* Ru2Ta2Y (I4/mmm): r²SCAN (remark: metallic, and in good metals electrons carry most of the heat) bulk over shear modulus 3.75, longitudinal sound speed 4.55 km/s, transverse sound speed 2.02 km/s, mean sound speed 2.28 km/s, Debye temperature 250 K, minimum lattice thermal conductivity 0.65 W/(m K)
* Br10CoSc6 (P-1): r²SCAN+rVV10 bulk over shear modulus 1.44, longitudinal sound speed 3.64 km/s, transverse sound speed 2.19 km/s, mean sound speed 2.42 km/s, Debye temperature 243 K, minimum lattice thermal conductivity 0.51 W/(m K)
* PdRh2S4 (Fd-3m): r²SCAN (remark: metallic, and in good metals electrons carry most of the heat) bulk over shear modulus 7.46, longitudinal sound speed 4.99 km/s, transverse sound speed 1.68 km/s, mean sound speed 1.91 km/s, Debye temperature 220 K, minimum lattice thermal conductivity 0.69 W/(m K)
* AlBaGa2Ge (Imm2): r²SCAN (remark: metallic, and in good metals electrons carry most of the heat) bulk over shear modulus 1.72, longitudinal sound speed 4.17 km/s, transverse sound speed 2.39 km/s, mean sound speed 2.65 km/s, Debye temperature 279 K, minimum lattice thermal conductivity 0.62 W/(m K)
* C4H14O6P2Sn (P21/c): r²SCAN+rVV10 bulk over shear modulus 1.51, longitudinal sound speed 3.41 km/s, transverse sound speed 2.02 km/s, mean sound speed 2.24 km/s, Debye temperature 314 K, minimum lattice thermal conductivity 0.92 W/(m K)
* La2O7Zr2 (C2/m): r²SCAN bulk over shear modulus 4.42, longitudinal sound speed 5.20 km/s, transverse sound speed 2.17 km/s, mean sound speed 2.45 km/s, Debye temperature 277 K, minimum lattice thermal conductivity 0.77 W/(m K) [measured: La2O7Zr2 (Fd-3m): longitudinal speed of sound 6.371 km/s (polycrystal, 98.75% dense, ultrasonic reflection), transverse speed of sound 3.72 km/s (polycrystal, 98.75% dense, ultrasonic reflection), mean speed of sound 4.126 km/s (polycrystal, 98.75% dense, ultrasonic reflection)]
* ORhZr3 (Cmcm): r²SCAN (remark: metallic, and in good metals electrons carry most of the heat) bulk over shear modulus 2.20, longitudinal sound speed 5.87 km/s, transverse sound speed 3.12 km/s, mean sound speed 3.49 km/s, Debye temperature 406 K, minimum lattice thermal conductivity 1.0 W/(m K)
* FeLaNi4 (P-6m2): r²SCAN (remark: metallic, and in good metals electrons carry most of the heat) bulk over shear modulus 2.24, longitudinal sound speed 5.16 km/s, transverse sound speed 2.73 km/s, mean sound speed 3.05 km/s, Debye temperature 374 K, minimum lattice thermal conductivity 1.0 W/(m K)
* Sb2Se2Te (R3m): r²SCAN+rVV10 bulk over shear modulus 1.63, longitudinal sound speed 3.20 km/s, transverse sound speed 1.86 km/s, mean sound speed 2.06 km/s, Debye temperature 200 K, minimum lattice thermal conductivity 0.41 W/(m K)
* BeEuGd2O5 (P2_1/c): r²SCAN bulk over shear modulus 1.90, longitudinal sound speed 5.50 km/s, transverse sound speed 3.06 km/s, mean sound speed 3.41 km/s, Debye temperature 442 K, minimum lattice thermal conductivity 1.2 W/(m K)
* Mn2N6Sr5 (C2/c): r²SCAN bulk over shear modulus 1.99, longitudinal sound speed 5.32 km/s, transverse sound speed 2.92 km/s, mean sound speed 3.26 km/s, Debye temperature 377 K, minimum lattice thermal conductivity 0.94 W/(m K)
* Ru2V3 (P4/mmm): r²SCAN (remark: metallic, and in good metals electrons carry most of the heat) bulk over shear modulus 2.52, longitudinal sound speed 6.53 km/s, transverse sound speed 3.32 km/s, mean sound speed 3.72 km/s, Debye temperature 468 K, minimum lattice thermal conductivity 1.3 W/(m K)
* Ag2S4SnY (P2/m): r²SCAN (remark: metallic, and in good metals electrons carry most of the heat) bulk over shear modulus 3.07, longitudinal sound speed 4.35 km/s, transverse sound speed 2.07 km/s, mean sound speed 2.33 km/s, Debye temperature 252 K, minimum lattice thermal conductivity 0.62 W/(m K)
* Gd3Ge3Ru2 (Cmcm): r²SCAN (remark: metallic, and in good metals electrons carry most of the heat) bulk over shear modulus 1.86, longitudinal sound speed 4.39 km/s, transverse sound speed 2.45 km/s, mean sound speed 2.73 km/s, Debye temperature 297 K, minimum lattice thermal conductivity 0.69 W/(m K)
* AgGaTe2 (R3m): r²SCAN+rVV10 (remark: metallic, and in good metals electrons carry most of the heat) bulk over shear modulus 4.30, longitudinal sound speed 3.22 km/s, transverse sound speed 1.36 km/s, mean sound speed 1.54 km/s, Debye temperature 146 K, minimum lattice thermal conductivity 0.34 W/(m K) [measured: AgGaTe2 (I-42d): longitudinal speed of sound 2.99 km/s, Debye temperature 182 K (calorimetric, low-temperature heat capacity)]
* C6H15NO4 (P-3): r²SCAN+rVV10 bulk over shear modulus 1.58, longitudinal sound speed 4.75 km/s, transverse sound speed 2.78 km/s, mean sound speed 3.09 km/s, Debye temperature 476 K, minimum lattice thermal conductivity 1.5 W/(m K)
* δ′-O3SiSr (P2_1/c): r²SCAN bulk over shear modulus 1.91, longitudinal sound speed 6.06 km/s, transverse sound speed 3.37 km/s, mean sound speed 3.75 km/s, Debye temperature 467 K, minimum lattice thermal conductivity 1.2 W/(m K)
* Sr4Au5Ge3 (Cm): r²SCAN (remark: metallic, and in good metals electrons carry most of the heat) bulk over shear modulus 1.68, longitudinal sound speed 2.94 km/s, transverse sound speed 1.70 km/s, mean sound speed 1.88 km/s, Debye temperature 195 K, minimum lattice thermal conductivity 0.43 W/(m K)
* AgNbS4Ta (P3m1): r²SCAN+rVV10 (remark: metallic, and in good metals electrons carry most of the heat) bulk over shear modulus 2.13, longitudinal sound speed 4.12 km/s, transverse sound speed 2.21 km/s, mean sound speed 2.47 km/s, Debye temperature 277 K, minimum lattice thermal conductivity 0.67 W/(m K)
* Sr2AlSi (Amm2): r²SCAN (remark: metallic, and in good metals electrons carry most of the heat) bulk over shear modulus 1.32, longitudinal sound speed 4.96 km/s, transverse sound speed 3.05 km/s, mean sound speed 3.36 km/s, Debye temperature 320 K, minimum lattice thermal conductivity 0.63 W/(m K)
* C2H6Ag2N12 (C2/c): r²SCAN+rVV10 bulk over shear modulus 3.28, longitudinal sound speed 3.48 km/s, transverse sound speed 1.62 km/s, mean sound speed 1.82 km/s, Debye temperature 251 K, minimum lattice thermal conductivity 0.80 W/(m K)
* CrKS4Zr (Pm): r²SCAN bulk over shear modulus 1.74, longitudinal sound speed 4.68 km/s, transverse sound speed 2.67 km/s, mean sound speed 2.97 km/s, Debye temperature 304 K, minimum lattice thermal conductivity 0.66 W/(m K)
* Y8As4PSe3 (R-3m): r²SCAN (remark: metallic, and in good metals electrons carry most of the heat) bulk over shear modulus 1.48, longitudinal sound speed 5.37 km/s, transverse sound speed 3.20 km/s, mean sound speed 3.55 km/s, Debye temperature 365 K, minimum lattice thermal conductivity 0.78 W/(m K)
* Hf4InTe8 (R-3m): r²SCAN+rVV10 (remark: metallic, and in good metals electrons carry most of the heat) bulk over shear modulus 1.08, longitudinal sound speed 2.57 km/s, transverse sound speed 1.65 km/s, mean sound speed 1.82 km/s, Debye temperature 169 K, minimum lattice thermal conductivity 0.32 W/(m K)
* PtSi2Sr (Cmcm): r²SCAN (remark: metallic, and in good metals electrons carry most of the heat) bulk over shear modulus 2.06, longitudinal sound speed 4.81 km/s, transverse sound speed 2.61 km/s, mean sound speed 2.91 km/s, Debye temperature 320 K, minimum lattice thermal conductivity 0.76 W/(m K)
* Au3Pd4Ti2 (C2/m): r²SCAN (remark: metallic, and in good metals electrons carry most of the heat) bulk over shear modulus 2.96, longitudinal sound speed 4.48 km/s, transverse sound speed 2.16 km/s, mean sound speed 2.43 km/s, Debye temperature 289 K, minimum lattice thermal conductivity 0.78 W/(m K)
* CrGeNO (Pmc2_1): r²SCAN bulk over shear modulus 0.93, longitudinal sound speed 4.63 km/s, transverse sound speed 3.08 km/s, mean sound speed 3.37 km/s, Debye temperature 420 K, minimum lattice thermal conductivity 1.1 W/(m K)
* Hf3InMn2 (P4/mmm): r²SCAN (remark: metallic, and in good metals electrons carry most of the heat) bulk over shear modulus 1.98, longitudinal sound speed 4.46 km/s, transverse sound speed 2.45 km/s, mean sound speed 2.73 km/s, Debye temperature 312 K, minimum lattice thermal conductivity 0.77 W/(m K)
* CaO11P4 (P2_1/c): r²SCAN bulk over shear modulus 1.41, longitudinal sound speed 5.08 km/s, transverse sound speed 3.07 km/s, mean sound speed 3.39 km/s, Debye temperature 408 K, minimum lattice thermal conductivity 1.0 W/(m K)
* Hf4RuZn3 (P4/mmm): r²SCAN (remark: metallic, and in good metals electrons carry most of the heat) bulk over shear modulus 2.19, longitudinal sound speed 4.36 km/s, transverse sound speed 2.32 km/s, mean sound speed 2.60 km/s, Debye temperature 298 K, minimum lattice thermal conductivity 0.75 W/(m K)
* BaCa2H14Ti2 (I4/mmm): r²SCAN bulk over shear modulus 1.44, longitudinal sound speed 6.19 km/s, transverse sound speed 3.71 km/s, mean sound speed 4.11 km/s, Debye temperature 574 K, minimum lattice thermal conductivity 1.7 W/(m K)
* InRhSc4 (F-43m): r²SCAN (remark: metallic, and in good metals electrons carry most of the heat) bulk over shear modulus 2.17, longitudinal sound speed 5.07 km/s, transverse sound speed 2.71 km/s, mean sound speed 3.03 km/s, Debye temperature 323 K, minimum lattice thermal conductivity 0.75 W/(m K)